- Bi6SeO12 (R-3): r2SCAN mean atomic volume 15.1 Å3/atom
- As$_{2}$S$_{3}$ (C2): r²SCAN+rVV10 bulk elastic modulus 20 GPa; vs expt.: As2S3 (monoclinic alpha (orpiment), P21/c): bulk modulus 13.3 GPa (300 K, high-pressure powder XRD)
- B-type Lu$_{2}$O$_{3}$: r2SCAN enthalpy of formation -3.82 eV per atom; vs expt.: Lu2O3 (cubic, Ia-3): formation enthalpy -1878.2 kJ/mol, or -3.8932 eV/atom (298 K)
- MnSnGeO$_{6}$ (P312), temperature: 300: HSE06 (remark: without scattering by spins) HSE06 BTE lattice thermal conductivity κ$_{L}$ in the best-conducting direction at 300 K 29.10 W/(m K), isotropic average of κ$_{l}$ at 300 K in the absence of isotopic disorder (HSE06 Boltzmann transport calculation) 29.86 W/(m K), BTE-calculated a-axis lattice thermal conductivity κ$_{L}$ at T = 300 K at the HSE06 level 29.10 W/(m K), lattice contribution to the thermal conductivity along b at 300 K (Boltzmann transport, HSE06 hybrid functional) 29.10 W/(m K), HSE06 lattice thermal conductivity κ$_{lat}$ in the c direction at 300 K from the phonon Boltzmann equation 28.45 W/(m K)
- LiNbO3-type ZnTiO3 (R3c): HSE06 calculated electronic band gap 4.65 eV; vs expt.: ZnTiO3 (R-3): band gap 3.06 eV
- CdV$_{4}$O$_{11}$ (1 0 1) surface (C2/m): r2SCAN E$_{surf}$ 0.35 J/m^2
- chalcopyrite ZnSiAs2 (I-42d): r²SCAN+rVV10 shear modulus 49 GPa, Young's modulus E 121 GPa
- Zn4SeS3 (I-42m), shells: S 3p Se 4p: PBEsol-1/2 on S 3p and Se 4p difference between the direct and fundamental band gaps (PBEsol-1/2 on S 3p and Se 4p) 0.00 eV
- ZrTaN$_{3}$ (R-3): r2SCAN shear modulus 100 GPa, Young's modulus E 265 GPa
- Cu$_{2}$HfTe$_{3}$ (C2/m), temperature: 300: Boltzmann equation in r²SCAN+rVV10 isotropic average of the lattice thermal conductivity tensor at 300 K (Boltzmann transport, r2SCAN meta-GGA) 2.80 W/(m K), lowest directional κ$_{L}$ at 300 K (r2SCAN, phonon BTE) 1.90 W/(m K), κ$_{L}$ anisotropy (max/min) at 300 K from the r²SCAN phonon BTE 2.08, mean phonon Γ/ω at 300 K (r2SCAN BTE) 2.09 %, fraction of the phonon thermal conductivity carried by interband tunneling at 300 K (r2SCAN BTE) 3.38 %
- K$_{2}$BaMo$_{2}$O$_{8}$ (R-3m): r²SCAN+rVV10 mean atomic volume 16.6 Å3/atom
- TiW (2 1 0) surface (Fd-3m): PBEsol E$_{surf}$ 2.75 J/m^2
- CrTaO$_{4}$ (P4$_{2}$/n): r²SCAN+U mean atomic volume 13.5 Å3/atom
- NiBe$_{7}$ (Fm-3m), spin-orbit: if heavy: anisotropic Eliashberg theory in r²SCAN anisotropic Migdal–Eliashberg critical temperature T$_{c}$ (r²SCAN, SOC-corrected where applicable) 0.9 K
- Ta2NbMoCN3 (P3m1): r²SCAN, with independent particles Im(ñ) of the film at 365 nm 2.07, n (film, λ = 365 nm) 3.97
- ZrTi (Pmma): PBEsol enthalpy of formation 0.04 eV per atom